Simulation summary

compound & space group & system & functional & remark & result & experiment \\
\hline
ZrMo2O8 & C2/c & -1.6% uniaxial strain along [010] & r2SCAN & - & frequency of the lowest Γ-point optical mode (negative values denote imaginary frequencies) 64.73 cm^-1; ε$_{∞}$ (isotropic average) 4.602; n$_{avg}$ (long-wavelength limit, mean over directions) 2.145 & - \\
Cd$_{3}$Mg$_{2}$SSe$_{4}$ & R3m & - & HSE06 & - & CBM effective mass 0.17 mₑ & - \\
InGa$_{3}$As$_{3}$N & Pm & +1.2% [001] uniaxial strain & PET-MAD-S 1.6 (machine-learned potential) & - & strain energy 1.057 meV per atom; uniaxial stress (tension positive) 1.370 GPa & - \\
Pd$_{3}$Au intermetallic & I4/mmm & (100)-plane biaxial strain: -2.25% & LDA (VWN) & - & density of states N(E) averaged over approximately E$_{F}$ ± 0.2 eV 1.560 states/eV per atom; mean magnitude of the group velocity on the Fermi surface 2.413 10⁵ m/s & - \\
4H-germanium & - & -0.8% [11$\bar{2}$0] uniaxial strain & LDA & without LO-TO splitting & top zone-centre optical mode 291 cm^-1 & unstrained Ge (diamond type, Fd-3m): highest zone-centre phonon = 301 cm⁻¹ (Raman scattering) \\
Ca2IrRhN2 & Pmmm & - & vdW-DF & - & frequency of the lowest Γ-point optical mode (negative values denote imaginary frequencies) 71.95 cm^-1 & - \\
BiInSb$_{2}$S$_{6}$ & R3m & - & LDA & - & volume 22.7 Å³ per atom & - \\
ordered In$_{0.25}$Ga$_{0.75}$N & Amm2 & - & HSE06 & - & calculated band gap E$_{g}$ 1.96 eV & In0.25Ga0.75N (alloy, wurtzite, P63mc): band gap = 2.71 eV (film, spectroscopic ellipsometry) \\
BaCoIrAs2 & F222 & - & PBEsol & doubtful: it relaxed to a cell whose proportions differ from the given one's by over 8% & density of states N(E) averaged over approximately E$_{F}$ ± 0.4 eV 0.639 states/eV per atom; highest phonon frequency at q = 0 for the cell used in the calculation 268.8 cm^-1; formation energy referenced to the I4/mmm phases of BaIr$_{2}$As$_{2}$ and BaCo$_{2}$As$_{2}$ 15.20 meV per atom & - \\
SrHfO$_{3}$ (strontium hafnate) & Cmcm & - & HSE06+BSE & - & binding energy E$_{b}$ of the lowest-energy direct exciton 0.449 eV; refractive index at 589 nm including excitonic effects 2.101 & - \\
cesium rubidium selenide (CsRbSe) & P4/nmm & - & PET-OMAD-S (machine-learned potential) & - & E$_{form}$ -1.05 eV per atom & - \\
InMg & P4/mmm & - & PBEsol & without LO-TO splitting & top zone-centre optical mode 200 cm^-1 & - \\